First-principles data

Compound & Space group & Method & Modulus of rigidity (G) [GPa] & Young's modulus [GPa] & experimental value \\
\hline
TiTa5B12 & P6/mmm & DFT (r2SCAN) & 223 & 540 & - \\
Hg1 Sb8 Zn3 & P2$_{1}$ & r²SCAN+rVV10 & 22 & 58 & - \\
Y2NF3 & P-4m2 & DFT (r2SCAN) & 56 & 146 & - \\
Li2Au2SnSb & P-4m2 & DFT (PBEsol) & 17 & 48 & - \\
LuAM (LuAM) & - & DFT (r2SCAN) & 76 & 195 & - \\
KNaCl2 & R-3m & r²SCAN+rVV10 & 13 & 34 & - \\
C8 Mo1 Nb6 Ti1 & Fm$\bar{3}$m & DFT (r2SCAN) & 217 & 528 & - \\
vanadium oxydifluoride (VOF$_{2}$) & Cmcm & r²SCAN+U+rVV10 & 42 & 99 & - \\
CdV4O11 & Cmcm & DFT (r2SCAN) & 21 & 53 & - \\
strontium metavanadate (SrV$_{2}$O$_{6}$) & C2/m & DFT (r2SCAN) & 40 & 93 & - \\
Bi2 In1 K2 Rb1 S6 & P$\bar{3}$m1 & r²SCAN+rVV10 & 25 & 64 & - \\
K2AgAu & Pmma & r²SCAN+rVV10 & 8 & 22 & - \\
CaMg3Ge4As8 & P-4 & r²SCAN+rVV10 & 19 & 50 & - \\
Cs3Sc(BO3)2 & P21/c & DFT (r2SCAN) & 10.4 & 27.3 & - \\
S10 Se5 Si4 Sn8 Te1 & P1 & r²SCAN+rVV10 & 12 & 30 & - \\
NiAs-type magnesium sulfide & P6$_{3}$/mmc & r²SCAN+rVV10 & 50 & 125 & - \\
lead magnesium tungstate (Pb$_{2}$MgWO$_{6}$) & Pnma & DFT (r2SCAN) & 59 & 147 & - \\
cubic samarium oxide & - & DFT (r2SCAN) & 58 & 152 & Young's modulus = 183 GPa (cubic); Sm2O3 (C2/m): shear modulus = 54.8 GPa (polycrystal, room-temperature moduli extrapolated linearly to zero porosity) \\
Nb1 O5 Pa1 & C2/m & DFT (r2SCAN) & 51 & 138 & - \\
C3 Mo1 Re1 Sc1 & P6$_{3}$mc & DFT (r2SCAN) & 194 & 482 & - \\
Fe2 O4 Sr1 & Pca2$_{1}$ & DFT (r2SCAN) & 31 & 80 & - \\
Co6 Ge2 Mg1 Si4 & P6/mmm & DFT (PBEsol) & 119 & 297 & - \\
Co3 Mn5 O9 & P2$_{1}$ & r²SCAN+U & 35 & 96 & - \\
Mg2 O3 V1 & P$\bar{3}$m1 & r²SCAN+U & 125 & 303 & - \\